MoNiRu2 (#123) by DFT (PBEsol) => volume 13.0 Å³/atom
Pd2Te (#194) by DFT (PBEsol) => volume 18.9 Å³/atom
Al3As2B3N4 (#156) by rev-vdW-DF2 => volume 11.3 Å³/atom
Co2Fe2Ni2Pd (#6), Pm configuration, 42% heteroatomic pairs by MACE-MPA-0 (machine-learned potential) => volume 12.1 Å³/atom
AgInTi6 (#200), external pressure of 1.5 GPa by r²SCAN+SOC => volume 17.1 Å³/atom
CaO4Ti2 (#63), +0.5% (001) biaxial strain by DFT (PBEsol) => volume 10.6 Å³/atom; vs experiment: unstrained CaO4Ti2 (Cmcm): volume = 10.87 Å³/atom (diffraction)
C3Si2 (#74) by SCAN+rVV10 => volume 9.6 Å³/atom
Co7Mo (#187) by HSE06 hybrid DFT (remark: doubtful) => volume 12.4 Å³/atom